r2SCAN meta-GGA gives CdIn₂GeN₄ [Pmn2₁] a calculated bandgap of 0.68 eV.
HSE06 hybrid DFT predicts that RbLiAlF5 [C2/c] has a calculated bandgap of 9.50 eV.
HSE06 hybrid DFT predicts that NaIrO₂ [R-3m] has a calculated bandgap of 3.20 eV.
HSE06 hybrid DFT gives MgZnBr₄ [Cmcm] a calculated bandgap of 4.06 eV.
HSE06 hybrid DFT gives LuPtH [P6₃/mmc] (remark: without spin-orbit coupling) a calculated bandgap of 0.07 eV.
HSE06 hybrid DFT predicts that Cs₂Cu₂GeTe₄ [Ibam] has a calculated bandgap of 1.15 eV.
HSE06 hybrid DFT predicts that IO₂F [Pca2₁] has a calculated bandgap of 4.59 eV.
DD-r²SCANH with spin-orbit coupling gives BiScO₄ [P-42₁m] a calculated bandgap of 2.39 eV.
HSE06 hybrid DFT predicts that Sr₂AgCd₂V₃O₁₂ [I4₁/acd] has a calculated bandgap of 4.01 eV.
HSE06 hybrid DFT predicts that K₄MgPtS₄ [Pccm] has a calculated bandgap of 2.22 eV.
HSE06 hybrid DFT gives Ba3MgTe2S3 [Imm2] a calculated bandgap of 1.71 eV.
r2SCAN meta-GGA predicts that Si15As11 [P2/m] has a calculated bandgap of 1.18 eV.
r²SCANh predicts that Ni₃TeO₆ [R3] has a calculated bandgap of 3.08 eV. In experiments on it, the optical gap is 2.6 eV (roughly, the onset of strong interband transitions, at 4.2 and 300 K, from optical transmittance, on a single crystal).
DD-RSH-CAM with spin-orbit coupling predicts that TlNbO₂F₂ [Amm2] has a calculated bandgap of 5.26 eV.
DD-r²SCANH with spin-orbit coupling predicts that Al₂GeSe₄ [C2] has a calculated bandgap of 1.84 eV.
DD-RSH-CAM predicts that CaTiO₃ [R3c] has a calculated bandgap of 5.46 eV. As measured, CaTiO3 (orthorhombic perovskite, Pnma) has a band gap of 3.5 eV.
PBE0 gives pyrochlore Y2Hf2O7 [Fd-3m] a calculated bandgap of 5.54 eV.
r2SCAN meta-GGA predicts that LiNb₃O₈ [P2₁/c] has a calculated bandgap of 3.60 eV. Experiment gives LiNb3O8 (P21/c) a band gap of 3.71 eV (powder, diffuse reflectance).
HSE06 hybrid DFT predicts that GdScWO6 [Pna21] has a calculated bandgap of 4.84 eV.
HSE06+D3 predicts that LiAlP₂S₆ [P-31c] has a calculated bandgap of 3.55 eV.
r2SCAN meta-GGA predicts that SrHgB₂O₅ [P-1] has a calculated bandgap of 2.88 eV.
HSE06 hybrid DFT predicts that HgTa₂O₆ [Pbcn] has a calculated bandgap of 4.56 eV.
r2SCAN meta-GGA predicts that In₂Ga₂GeO₅N₂ [P6₃mc] has a calculated bandgap of 1.61 eV.
r²SCAN+rVV10 predicts that Cs₈In₂₇Sb₁₉ [R3] has a calculated bandgap of 0.29 eV.